DFT (PBE) run on cubic perovskite lead titanate, Pm-3m starting model finished: calculated energy band gap = 1.63 eV
HSE06@PBE run on Sb₂SeTe₂, sheet finished: calculated energy band gap = 1.13 eV
DFT (PBEsol) run on Ca₂TiSnO₆ [Amm2, #38] finished: calculated energy band gap = 2.50 eV
revTPSS run on Nb₆CoCu [Pm-3, #200] finished: calculated energy band gap = 0.00 eV
DFT (PBE) run on YSc₂InN₄ [Pmm2, #25] finished: calculated energy band gap = 0.78 eV
SCAN run on CsAg₂In₂As₃ [P-4m2, #115], (001) in-plane biaxial strain of +0.75% finished: calculated energy band gap = 0.00 eV
r²SCAN+rVV10 run on Hf₂ZrSiO₈ [Amm2, #38], with the lattice vectors of Hf₂ZrTiO₈ finished: calculated energy band gap = 3.70 eV
DFT (PBEsol) run on AlTa2C3 [Cmcm] finished: calculated energy band gap = 0.00 eV
DFT (r2SCAN) run on VWSSe3 [P3m1] finished: calculated energy band gap = 0.00 eV
DFT-LDA run on CuInSn₂P₄ [I-4, #82] (remark: doubtful: the gap is so narrow that the bands may be crossed or inverted) finished: calculated energy band gap = 0.12 eV
WC run on TiTaCo₂ [P4/mmm, #123] finished: calculated energy band gap = 0.00 eV
TPSS run on SiC₃ [P-4m2, #115], (001) in-plane biaxial strain of +3% finished: calculated energy band gap = 1.67 eV
DFT-LDA run on HgPbSSe [Pmm2, #25] (remark: doubtful: the gap is so narrow that the bands may be crossed or inverted) finished: calculated energy band gap = 0.11 eV
PBE0@PBE run on AlGaB2N4 [P-42m] finished: calculated energy band gap = 5.31 eV
DFT (PBEsol) run on CoNiO₂ [P2/m, #10], (001) in-plane biaxial strain of +2.4% finished: calculated energy band gap = 0.00 eV
DFT (PBEsol) run on Pb₃Ti₂SnO₉ [Pm, #6], +2.25% (001) biaxial strain, out-of-plane dimension fixed finished: calculated energy band gap = 2.16 eV
revPBE run on SnCdSSe [Pmm2, #25] finished: calculated energy band gap = 0.57 eV
HSEsol run on GeSnO₃ [Amm2, #38] finished: calculated energy band gap = 2.21 eV
DFT (r2SCAN) run on ZrSc3N4 [Pm-3m] finished: calculated energy band gap = 0.00 eV
DFT (PBE) run on TlBiS₂ (thallium bismuth sulfide) [R-3m, #166], (0001) in-plane biaxial strain of +0.75% finished: calculated energy band gap = 0.47 eV; vs expt.: unstrained TlBiS2 (R-3m): band gap = 0.4 eV
GW (G0W0@PBE) run on h-boron nitride, (0001) in-plane biaxial strain of -1.5% finished: calculated energy band gap = 5.28 eV; vs expt.: unstrained BN (hexagonal, P63/mmc): band gap = 6.4 eV (approximate)
DFT (PBEsol) run on tetragonal barium titanate [P4mm, #99], +2.4% (100) biaxial strain, out-of-plane dimension fixed finished: calculated energy band gap = 1.80 eV; vs expt.: unstrained BaTiO3 (perovskite, P4mm): band gap = 3.3 eV (approximate)
hybrid DFT (HSE06) run on MnZnSe2 [R3m] (remark: not the ground state) finished: calculated energy band gap = 1.53 eV
DFT (PBE) run on CsRbSnI₆ [F-43m, #216], +2.25% axial strain in the [111] direction finished: calculated energy band gap = 0.15 eV
DFT (PBEsol) run on CoTa2O6 [P42/mnm], -0.75% uniaxial strain along [100] finished: calculated energy band gap = 0.16 eV; vs expt.: unstrained CoTa2O6 (trirutile, P42/mnm): band gap = 3.22 eV (powder, UV-Vis diffuse reflectance)
PBE0@PBE run on YAlInN₃ [P3m1, #156] finished: calculated energy band gap = 3.48 eV
HSE06@PBE run on ordered Hg₀.₂₅Zn₀.₇₅S₀.₈₇₅Se₀.₁₂₅ [P3m1, #156], (11-20) in-plane biaxial strain of -1% finished: calculated energy band gap = 1.72 eV
hybrid DFT (HSE06) run on SnCdSe₂, sheet, with the lattice vectors of SnGeSe₂ (remark: doubtful: the step to a band edge, which was taken from another method's bands, may not hold here) finished: calculated energy band gap = 0.32 eV
PBE0@PBE run on ordered W₀.₂₅Mo₀.₇₅S₁.₂₅Se₀.₇₅ [Pm, #6], +4.5% [010]/[001] shear strain finished: calculated energy band gap = 1.86 eV
DFT (PBEsol) run on Au₂CuSn₃ [Cm, #8], -3% (010) biaxial strain, out-of-plane dimension fixed finished: calculated energy band gap = 0.00 eV
HSE06@PBE run on Cs₂HgSe [Pm-3m, #221] finished: calculated energy band gap = 0.95 eV
r²SCANh run on ordered SrHf₀.₅Zr₀.₅O₃ [Fm-3m, #225], under an applied pressure of 5 GPa finished: calculated energy band gap = 5.02 eV